DFT results

r²SCAN predicts that Ba5Sr2Ca5 [C2/m] has an average Bader volume of Ba of 50.1 Å³, an average Bader volume of Sr of 41.8 Å³ and an average Bader volume of Ca of 62.6 Å³. r²SCAN shifted to the HSE06 gap predicts that Ca2Ge [Fm-3m] has a refractive index in the long-wavelength limit of 3.16, a high-frequency dielectric constant of 9.99, a refractive index n (λ = 589 nm) of 2.99, a direct absorption onset at α = 1 μm⁻¹ of 1.08 eV, a calculated absorption onset relative to the band gap of 0.05 eV and a direct absorption onset at α = 10 μm⁻¹ of 1.40 eV. r²SCAN gives Ni8Pt2Sb [C2/m] a closest Ni–Ni contact distance of 2.47 Å, a shortest Ni–Pt distance of 2.50 Å and a shortest Ni–Sb distance of 2.58 Å. r²SCAN predicts that Au<sub>9</sub>Sr<sub>2</sub>Ba [R-3m] has a N_5d(E<sub>F</sub>) of Ba in states/(eV·Ba atom) of 0.58, a N_4d(E<sub>F</sub>) of Sr in states/(eV·Sr atom) of 0.53 and a N_5d(E<sub>F</sub>) of Au in states/(eV·Au atom) of 0.12. r²SCAN+rVV10 gives NpLa<sub>2</sub>Na<sub>3</sub>Te<sub>6</sub> [C2/m] a Bader partial charge averaged over Na sites of 0.86 e, a Bader partial charge averaged over La sites of 1.75 e, a Bader partial charge averaged over Np sites of 1.68 e and a Bader partial charge averaged over Te sites of -1.29 e. r²SCAN gives CdHg<sub>4</sub>Sc<sub>3</sub> [R-3m] a density of electronic states at ε<sub>F</sub> of 0.53 per eV per atom. r²SCAN gives the 121Sb Mössbauer spectrum of CrSbO<sub>4</sub> [P2<sub>1</sub>/c] a δ<sub>IS</sub> (Sb, rel. to InSb) of 7.94 mm/s, an antimony nuclear quadrupole coupling e²Qq of 5.36 mm/s, a zz component of the Sb electric-field-gradient tensor in its principal axis system of -12.2 ×10²¹ V/m² and a η of the EFG at Sb of 0.18. r²SCAN gives Ru<sub>3</sub>CoY<sub>2</sub>Si<sub>4</sub> [P-4m2] a lightness (L*) of 74, a CIELAB a* of -3, a b* coordinate in CIELAB colour space of 4 and a CIELAB chroma C* of 5. r²SCAN predicts that SnFe<sub>3</sub>Sc<sub>2</sub> [P6<sub>3</sub>/mmc] has a N_3d(E<sub>F</sub>) of Sc in states/(eV·Sc atom) of 0.20, a N_3d(E<sub>F</sub>) of Fe in states/(eV·Fe atom) of 0.40, a N_5s(E<sub>F</sub>) of Sn in states/(eV·Sn atom) of 0.023 and a N_5p(E<sub>F</sub>) of Sn in states/(eV·Sn atom) of 0.12. r²SCAN gives Sn<sub>2</sub>In<sub>6</sub>RhLa<sub>2</sub> [P4/mmm] a V/N of 25.4 Å³/atom. r²SCAN+rVV10 predicts that YSr<sub>3</sub>S<sub>4</sub> [Cmmm] has an E<sub>f</sub> of -2.41 eV/atom. r²SCAN gives Zr3PtS [Cmcm] a hyperbolic bandwidth of 0.00 eV and an absorptive part ε<sub>2</sub> of the interband dielectric function averaged from 800 to 2500 nm of 37. HSE gives WTlCs<sub>2</sub>F<sub>6</sub> [Fm-3m] a calculated energy gap of 2.86 eV. r²SCAN predicts that Fe<sub>3</sub>Ti [Fm-3m] has an E<sub>f</sub> of -0.12 eV/atom. r²SCAN + SOC predicts that IrPSeS3 [C2/m] has an electronic band gap at the r2SCAN+SOC level of 1.55 eV. r²SCAN+rVV10 predicts that In<sub>3</sub>Te [R-3m] has a Re ε<sub>r</sub> at 633 nm wavelength of -15 and an ε″(633 nm) of 27. r²SCAN gives Zn<sub>2</sub>SiO<sub>4</sub> [Pnma] a zz component of the Si electric-field-gradient tensor in its principal axis system of 1.74 ×10²¹ V/m² and a η of the EFG at Si of 0.83. r²SCAN predicts that In<sub>4</sub>PdIrSc<sub>2</sub> [Amm2] has a shortest Ir–In distance of 2.71 Å, a shortest Pd–In distance of 2.73 Å, a shortest Sc–Pd distance of 2.89 Å and a shortest Sc–Ir distance of 2.91 Å. r²SCAN gives Y7Au2Te2 [Imm2] an unscreened plasma frequency of 2.34 eV, an rms electron group velocity at E<sub>F</sub> of 3.04 ×10⁵ m/s, a bulk resistivity × electron mean free path of 29.3 ×10⁻¹⁶ Ω m², an ω<sub>p</sub>,min of 1.21 eV, a maximum plasma energy ħω_p of 3.66 eV and a resistivity–mean free path product along the best axis of 12.7 ×10⁻¹⁶ Ω m². r²SCAN+U gives NbCoSr<sub>4</sub>O<sub>8</sub> [Cmmm] a pressure coefficient of the band gap dE_g/dP of 31.8 meV/GPa, a calculated dE_g/d ln V of -4.45 eV, a calculated hydrostatic deformation potential of the lowest direct gap (dE/d ln V) of -4.45 eV and an inverse volume compressibility of 140 GPa. r²SCAN gives Cu<sub>3</sub>YTe<sub>3</sub> [R-3] an inverse volume compressibility of 51.0 GPa. r²SCAN predicts that SrScNpO6 [P-31c] has a m<sub>h</sub> (∥ ab) of 4.1 m_e and a m*<sub>h</sub>,∥c of 4.0 m_e. r²SCAN+rVV10 gives In<sub>2</sub>Te<sub>2</sub>Se [I4<sub>1</sub>md] a zz component of the In electric-field-gradient tensor in its principal axis system of -9.18 ×10²¹ V/m², a η of the EFG at In of 0.33, a magnitude of C<sub>Q</sub>(In) of 171 MHz, a frequency of the uppermost In NQR line of 28.3 MHz, a zz component of the Te electric-field-gradient tensor in its principal axis system of -15.5 ×10²¹ V/m² and a η of the EFG at Te of 0.07. r²SCAN predicts that ScSeS [P21] has an unscreened free-carrier plasma energy ħω_p of 3.82 eV, a smallest principal Drude plasma energy ħω_p of 0.11 eV, a lowest plasmon frequency of 1.84 eV, an interband threshold energy E<sub>ib</sub> of 1.73 eV, a width of the transparency window above the plasmon of 0.00 eV and an α<sub>s</sub> (opaque sample) of 61 %. r²SCAN+rVV10 predicts that NbS<sub>2</sub>Cl<sub>2</sub> [C2/m] has a hole density-of-states effective mass of 4.1 m_e, an effective valence band density of states (300 K) of 2.1e+20 per cm³ and an energy separation between the two highest valence bands of 0.89 eV. r²SCAN gives PtCa<sub>2</sub> [P-62m] a bulk resistivity times mean free path along the axis where the product is largest of 37.1 ×10⁻¹⁶ Ω m². r²SCAN predicts that TiU<sub>3</sub>Tl<sub>2</sub>O<sub>12</sub> [R-3m] has a m<sub>h</sub> (∥ ab) of 5.8 m_e and a m*<sub>h</sub>,∥c of 1.4 m_e. r²SCAN predicts that Ir<sub>2</sub>VTi<sub>3</sub> [Pmmm] has a 3d orbital population per Ti atom (occupied states) of 2.9, a mean energy of the filled titanium 3d states measured from the Fermi level of -2.43 eV, a 3d orbital population per V atom (occupied states) of 4.0, a mean energy of the filled vanadium 3d states measured from the Fermi level of -1.43 eV, a 5d orbital population per Ir atom (occupied states) of 8.0 and a mean energy of the filled iridium 5d states measured from the Fermi level of -3.81 eV. HSE predicts that Tl<sub>2</sub>Te<sub>3</sub> [Cc] has a calculated energy gap of 0.73 eV. In experiments on Tl2Te3 (C2/c), the band gap is 0.68 eV. r²SCAN gives V2MoRh [P4/mmm] a local magnetic moment on V of 0.55 Bohr magnetons, a local magnetic moment on Mo of -0.33 Bohr magnetons and a local magnetic moment on Rh of 0.21 Bohr magnetons. r²SCAN predicts that CoSrGe<sub>3</sub> [I4mm] has a volume-specific absorption cross-section σ<sub>abs</sub>/V of a small sphere in H₂O (400–700 nm) of 16 μm²/μm³ and a volume-specific absorption cross-section σ<sub>abs</sub>/V of a small sphere in H₂O (700–1350 nm) of 4.8 μm²/μm³. r²SCAN+rVV10 gives BaPb<sub>2</sub>C<sub>2</sub>O<sub>6</sub>F<sub>2</sub> [R-3m] an electron band mass of 1.30 m_e.